Computed values

In experiments on GeAs (monoclinic layered, C2/m), the band gap is 0.8 eV (single crystal, 77 K, scanning tunnelling spectroscopy). In experiments on GeAs (tetragonal high-pressure phase (distorted NaCl), quenched, I4mm), the density is 6.1 g/cm³ (X-ray density). At the HSE06 level, germanium monoarsenide (GeAs) (space group Pbam, #55) shows a calculated smallest valence-to-conduction band separation at the same k-point of 1.64 eV, a density of 4.48 g/cc and an energy relative to the most stable decomposition products of -15 meV per atom.
At the Meep, on r2SCAN+U with the gap of HSE06 level, beta′-molybdic anhydride shows a wire-grid polarizer extinction ratio at 248 nm of 44.1 dB and a pass-axis transmittance of the wire grid at 248 nm of 38 %.
At the r2SCAN+U level, Cu13Mg3Co4Pt3Rh3O26 (space group R3) (temperature: 300, grain: 50) shows a lattice thermal conductivity along the c axis at 300 K (BTE, r2SCAN+U) of 31.13 W/(m K) and a r2SCAN+U lattice thermal conductivity at 300 K for a grain size of 50 nm, normalized to the bulk value of 23 %.
As measured, NiO (Fm-3m) has a highest zone-centre phonon of 399 cm⁻¹ (at room temperature, by infrared reflectivity, on a single crystal). According to harmonic phonons (r2SCAN+U, with PBEsol+U's Born charges), rock-salt nickelous oxide has a minimum Γ-point optical phonon frequency using r2SCAN with a Hubbard U correction (imaginary modes negative) of 380 1/cm, a max. phonon frequency at q = 0 (r2SCAN+U, without NAC) of 395 1/cm, a r2SCAN+U frequency of the lowest cell-doubling zone-boundary phonon (imaginary modes listed as negative) of 182 1/cm, a r2SCAN+U most negative phonon frequency (0 if no imaginary modes) of 0 1/cm, a highest r2SCAN+U phonon frequency of 577 1/cm and an average vibrational frequency from r2SCAN with a Hubbard U correction of 325 1/cm.
At the Boltzmann equation in PET-OMat, on a structure that the potential relaxed and DFT didn't level, Bi₈Ni₈O₂₃ (space group Pmn2₁, #31) (temperature: 300) shows a fractional contribution of the wave-like channel to κ_ph at T = 300 K from the BTE using a machine-learning potential (MLP) of 15.31 %, a fractional four-phonon scattering rate Γ_4/Γ_tot of heat-carrying phonons at 300 K from the Boltzmann transport equation (BTE) using an ML interatomic potential of 3.4 %, a Λ_50 at 300 K (phonon BTE, MLIP) of 53.6 nm, a MLIP lattice thermal conductivity in the a direction at 300 K from the phonon BTE of 2.83 W/(m K), a lattice thermal conductivity along the b axis at 300 K from the Boltzmann transport equation with a machine-learning potential of 2.43 W/(m K) and a c-axis κ_lat at 300 K from Boltzmann transport with a machine-learned force field of 2.13 W/(m K).
According to AMSET without the carriers' screening of phonons (r2SCAN's bands fitted to HSE06's, with spin-orbit coupling), LiHfZrIr₂CuSn₂ (space group R3m, #160) (temperature: 600, bands: hse06, carriers: holes, doping: 19) has a thermoelectric power from AMSET for 10¹⁹ holes/cm³ at 600 K of 566 uV/K, an AMSET power factor S²σ at optimal hole doping at 600 K of 88.6 μW/(cm K²), a p-type PF_max (AMSET, best axis, 600 K) of 100.1 μW/(cm K²), a p-type power factor anisotropy at 600 K (AMSET, best-axis peak over worst-axis value at the same doping) of 1.2 and a peak p-type ZT at 600 K with an assumed lattice thermal conductivity of 2.07.
According to r2SCAN, sodium orthophosphate (Na₃PO₄) (space group I4̄2m, #121) has a static ε_r of 4.8.
According to r2SCAN, the (0001) surface of Rb3Au3Zn4 (space group P-3m1) has a vacuum work function of 1.35 eV.